Simulation summary

With PET-OMat-S+D3(BJ) (machine-learned potential), we obtain for SnMg₂SiN₄ (space group Pc) an energy of formation of -0.86 eV/atom.
Measurements on bulk Ti (P63/mmc) find a band gap of 0 eV (a metal, no gap). Calculations on the (110) surface of fcc titanium (7.2 Å film) with rev-vdW-DF2 yield a theoretical band gap of 0.00 eV.
With PBEsol, we obtain for the (11-20) surface of CaMgTe2 (space group P3m1) (7.1 Å film) a surface energy of 0.33 J/m2.
Calculations on a lead dopant on an antimony site (PbSb) in dicopper antimonide (Cu₂Sb) (space group P4/nmm) (1 in 8) with PBEsol yield a density of states within about 0.4 eV of the Fermi level of 0.291 states/eV per atom.
With PBE, we obtain for the (11-20) surface of ScCuTe2 (space group P3m1) (6.4 Å film) an ionization energy of 4.88 eV.
Calculations on SrNi2As2 (space group Fmmm) with SevenNet-l3i5 (machine-learned potential) yield a volume of 18.0 Å³/atom.
Calculations on a tellurium dopant on an antimony site (TeSb) (next to 1 Al and 3 B) in AlBSb₂ (space group P3m1) (1 in 18) with PBE yield a density of states within about 0.4 eV of the Fermi level of 0.150 states/eV per atom.
Calculations on the (100) surface of BaAgNiP2 (space group I-4m2) (4.1 Å film) with LDA (remark: doubtful: it includes the strain energy of another functional's geometry) yield a surface energy of 0.78 J/m2.
Calculations on the (110) surface of zinc blende boron phosphide (space group F4̄3m) (4.8 Å film) with LDA yield a mean distance to the nearest neighbour of 1.906 Å, a distance between the film's outermost nuclei of 3.494 Å and a shortest distance between two atoms of 1.898 Å.
In the lab, SnS2 (P-3m1) shows a band gap of 2.27 eV (monolayer). Calculations on a sheet of 2H-SnS2 (space group P-3m1) (5 layers) with HSEsol yield a theoretical band gap of 2.10 eV.
With PET-MAD-S 1.6 (machine-learned potential), we obtain for spinel Y2CdSe4 (space group Fd-3m) an energy of formation of -1.79 eV/atom.
Calculations on cadmium aluminate (CdAl₂O₄) (space group Cmcm) with PBEsol yield a density of 5.739 g/cm³, a mean distance to the nearest neighbour of 1.954 Å, a lattice constant a of 2.884 Å, a lattice constant b of 9.511 Å, a lattice constant c of 9.722 Å and a mean distance from Cd to its 6 nearest neighbours of 2.317 Å.
Calculations on VTiGe₂ (space group Pmm2) with TPSS yield a density of states within about 0.4 eV of the Fermi level of 0.686 states/eV per atom.
With PET-OMat-S (machine-learned potential), we obtain for SnFe₈Ti₄C₃ (space group Pm3̄m) a highest zone-centre vibration of the computed cell of 398.1 cm⁻¹.
Calculations on the (100) surface of PdSr₂O₃ (space group Immm) (3.6 Å film) with PBE yield a theoretical band gap of 0.39 eV.
Calculations on the (112̄0) surface of Al₂Ga₃P₅ (space group R3m) (7.7 Å film) with PBEsol yield a mean distance to the nearest neighbour of 2.332 Å, a distance between the film's outermost nuclei of 6.235 Å and a shortest distance between two atoms of 2.319 Å.